{"formula": "NbP2", "sg": "P6/mmm", "xc": "HSEsol", "density of states within about 0.2 eV of the Fermi level [states/eV per atom]": 0.515, "mean Fermi velocity [10⁵ m/s]": 8.151}
{"formula": "orthorhombic Cu4CdCaO6", "sg": "Pmm2", "case": "+0.5% biaxial strain in the (001) plane", "xc": "PET-MAD-S 1.6 (machine-learned potential)", "volume [Å³/atom]": 12.0}
{"formula": "tetragonal NiFe5Cr2", "sg": "I4/mmm", "xc": "RPA@PBEsol", "remark": "doubtful: it includes the strain energy of another functional's geometry", "formation energy [eV/atom]": 0.04}
{"formula": "ZrRuSi", "sg": "P-62m", "case": "+4.5% uniaxial strain along [11-20]", "xc": "TM", "volume [Å³/atom]": 16.0, "experimental value": "unstrained ZrRuSi (P-62m): volume = 15.78 Å³/atom (diffraction)"}
{"formula": "monoclinic Ag3NaK2C6", "sg": "C2/m", "xc": "MACE-MPA-0 (machine-learned potential)", "bulk modulus [GPa]": 35}
{"formula": "epsilon-Cu3Sn", "sg": "Pmmn", "xc": "DFT (r2SCAN)", "volume [Å³/atom]": 14.1, "experimental value": "volume = 14.05 Å³/atom (diffraction)"}
{"formula": "cubic MoSrBa2O6", "sg": "Fm-3m", "xc": "DFT (LDA)", "formation energy [eV/atom]": -3.09}
{"formula": "orthorhombic PtHfO4", "sg": "Cmmm", "case": "started as Cmmm", "xc": "r2SCAN+rVV10", "calculated band gap [eV]": 0.91}
{"formula": "tetragonal RuSrO3", "sg": "I4/mcm", "case": "+2.4% biaxial strain in the (100) plane, other dimensions held", "xc": "DFT (r2SCAN)", "mean distance to the nearest neighbour [Å]": 2.135, "shortest distance from Sr to its first shell of neighbours [Å]": 2.618, "longest distance from Sr to its first shell of neighbours [Å]": 3.092}
{"formula": "MnRuRhGe", "sg": "F-43m", "case": "-3% biaxial strain in the (001) plane", "xc": "DFT (r2SCAN)", "density of states within about 0.2 eV of the Fermi level [states/eV per atom]": 0.515, "mean Fermi velocity [10⁵ m/s]": 2.856, "spin polarisation near the Fermi level [%]": 88.89, "largest spin moment on one atom [μB]": 3.523, "energy relative to the unstrained cell [meV/atom]": 24.64, "mean in-plane stress, positive in tension [GPa]": -9.595}
{"formula": "tetragonal CuUSb2", "sg": "P4/nmm", "xc": "DFT (LDA)", "volume [Å³/atom]": 20.9}
{"formula": "Hg3Zn3Se4Te2", "sg": "Cm", "case": "+1.6% biaxial strain in the (100) plane", "xc": "DFT (PBEsol)", "volume [Å³/atom]": 27.8}
{"formula": "Th3P4-type Hf3N4", "case": "+3% biaxial strain in the (110) plane", "xc": "PET-MAD-S 1.6 (machine-learned potential)", "volume [Å³/atom]": 11.2, "experimental value": "unstrained Hf3N4 (I-43d): volume = 10.75 Å³/atom (diffraction)"}
{"formula": "orthorhombic WNbHf4N6", "sg": "Amm2", "xc": "hybrid DFT (HSE06)", "density of states within about 0.4 eV of the Fermi level [states/eV per atom]": 0.206}
{"formula": "trigonal WTiNb2C4", "sg": "P3m1", "xc": "DFT (PBEsol)", "formation energy [eV/atom]": -0.06}
{"formula": "In3PAsSb", "sg": "Pm", "xc": "DFT (PBEsol)", "volume [Å³/atom]": 29.2}